Computed values

- δ-GaSe [P63mc]: r2SCAN+D3(BJ) volume 24.5 Å³/atom; vs experiment: volume = 24.41 Å³/atom (diffraction)